Calculated properties

DFT-PBEsol gives 3C-SiC (F-43m) (+3% biaxial strain in the (110) plane) a hole mass (harmonic mean over directions) of 0.493 m_e, a shear modulus (Hill average) of 175.7 GPa, a Young's modulus (Hill average) of 397.5 GPa, an energy relative to the unstrained cell of 30.52 meV/atom and a mean in-plane stress, positive in tension of 15.27 GPa. As measured, unstrained SiC (3C, F-43m) has a hole mass of 0.45 m_e. As measured, unstrained SiC (zinc blende (3C, beta), F-43m) has a shear modulus of 192 GPa (quoted earlier experiment). As measured, unstrained SiC (β, F-43m) has a Young's modulus of 410 GPa (whisker).